HSE03 gives the neutral S_Sn defect (site 1 of 2) in TiSn2S3Se3 (space group P3m1) (36-atom cell) a theoretical widest gap near the Fermi level of 0.783 eV and a theoretical gap between filled and empty levels of 0.783 eV. HSE06@PBE gives RbLuS2 (space group R-3m) a theoretical widest gap near the Fermi level of 3.339 eV and a theoretical gap between filled and empty levels of 3.339 eV. Measurements on RbLuS2 (R-3m) find a band gap of 4.0 eV (doped, band edge in photoluminescence excitation). mBJ predicts that the N_O defect (site 3 of 4) in SnSiO4 (space group Pc) (6.25% N) has a theoretical widest gap near the Fermi level of 4.891 eV and a theoretical gap between filled and empty levels of 4.891 eV. hybrid DFT (HSE06) predicts that Mo2S3Se (space group P3m1) has a theoretical widest gap near the Fermi level of 1.240 eV and a theoretical gap between filled and empty levels of 1.240 eV. In experiments on Mo2S3Se (alloy, P63/mmc), the optical gap is 1.79 eV (1 layer, photoluminescence).